{"compound": "CdLa₂Rh₂", "space_group": "P4/mbm, tetragonal", "method": "PET-OMAD-S (machine-learned potential)", "volume per atom [A^3/atom]": 22.5}
{"compound": "ordered Si₀.₅Ge₀.₅ZrO₄", "space_group": "Pmm2, orthorhombic", "system": "under an applied pressure of 1 GPa", "method": "SevenNet-l3i5+D3(BJ) (machine-learned potential)", "volume per atom [A^3/atom]": 10.4}
{"compound": "LiO₈", "space_group": "C2/m, monoclinic", "system": "-1% isotropic strain within the (001) plane", "method": "rev-vdW-DF2", "volume per atom [A^3/atom]": 10.2}
{"compound": "MgZnSSe", "space_group": "P4/mmm", "method": "DFT (LDA)", "volume per atom [A^3/atom]": 17.5}
{"compound": "Co₂FeMn", "space_group": "P2/m, monoclinic", "system": "+1.2% isotropic strain within the (010) plane", "method": "MEAM (force field)", "volume per atom [A^3/atom]": 11.6}
{"compound": "O₆Pb₂SnTi", "space_group": "P2₁/c, monoclinic", "system": "+1.5% isotropic strain within the (001) plane", "method": "DFT (PBEsol)", "volume per atom [A^3/atom]": 12.9}
{"compound": "PdPt₃Si₄", "space_group": "Pm, monoclinic", "method": "DFT (LDA)", "volume per atom [A^3/atom]": 14.6}
{"compound": "AlAs₃Ga₂N₆", "space_group": "Cm, monoclinic", "method": "DFT (PBE)", "volume per atom [A^3/atom]": 14.1}
{"compound": "AgB₂Mg", "space_group": "P6̄m2, hexagonal", "system": "under an applied pressure of 6 GPa", "method": "DFT (r2SCAN)", "volume per atom [A^3/atom]": 12.0}
{"compound": "ordered Hf₀.₅Ti₀.₅O₂", "space_group": "P4̄m2, tetragonal", "method": "revPBE", "volume per atom [A^3/atom]": 11.0}
{"compound": "CoFe₂Ni", "space_group": "P4mm, tetragonal", "system": "uniaxially strained by +3% along [110]", "method": "MEAM (force field)", "volume per atom [A^3/atom]": 11.7}
{"compound": "Mg2SSe", "space_group": "P-4m2", "system": "+3.6% biaxial strain in the (001) plane", "method": "DFT (LDA)", "volume per atom [A^3/atom]": 23.7}
{"compound": "beta-quartz silicon(IV) oxide", "system": "uniaxially strained by -1.2% along [11̄00]", "method": "Vashishta (force field)", "volume per atom [A^3/atom]": 13.2, "measured": "unstrained SiO2 (P6222): volume = 13.23 Å³/atom (diffraction)"}
{"compound": "BHfN2Cl", "space_group": "I-4m2", "method": "vdW-DF-cx", "volume per atom [A^3/atom]": 13.4}
{"compound": "Cu2ZnSiO4", "space_group": "P-3m1", "method": "DFT (PBEsol)", "volume per atom [A^3/atom]": 10.7}
{"compound": "C₂MoReSe₂", "space_group": "P2/m, monoclinic", "method": "DFT (PBE)", "volume per atom [A^3/atom]": 15.9}
{"compound": "Tm3Nd2Co2In4", "space_group": "Pbam", "method": "DFT (PBE)", "volume per atom [A^3/atom]": 23.7}
{"compound": "Li₄NbO₄", "space_group": "I4/m, tetragonal", "method": "DFT (PBE)", "volume per atom [A^3/atom]": 11.1}
{"compound": "ordered In₀.₅Ga₀.₅S₀.₅Se₀.₅", "space_group": "P6̄m2, hexagonal", "system": "+1% isotropic strain within the (0001) plane", "method": "PBE+D3(BJ)", "volume per atom [A^3/atom]": 25.4}
{"compound": "Zn2SSe", "space_group": "P3m1", "method": "PBEsol+D3(BJ)", "volume per atom [A^3/atom]": 20.2}
{"compound": "ordered Hf₀.₅Zr₀.₅GeO₄", "space_group": "P2, monoclinic", "system": "+0.5% isotropic strain within the (100) plane", "method": "DFT (PBEsol)", "volume per atom [A^3/atom]": 12.2}
{"compound": "caesium silver indium chloride double perovskite", "system": "under an applied pressure of 1 GPa", "method": "DFT (PBE)", "volume per atom [A^3/atom]": 29.2, "measured": "Cs2AgInCl6 (Fm-3m) at ambient pressure: volume = 28.68 Å³/atom (213 K, diffraction)"}
{"compound": "zinc metasilicate ilmenite", "method": "DFT (PBEsol)", "volume per atom [A^3/atom]": 9.0, "measured": "ZnSiO3 (C2/c): volume = 11.05 Å³/atom (diffraction)"}
{"compound": "Sr2WO5", "space_group": "Pnma", "system": "+2% biaxial strain in the (001) plane", "method": "MACE-MPA-0 (machine-learned potential)", "volume per atom [A^3/atom]": 14.8}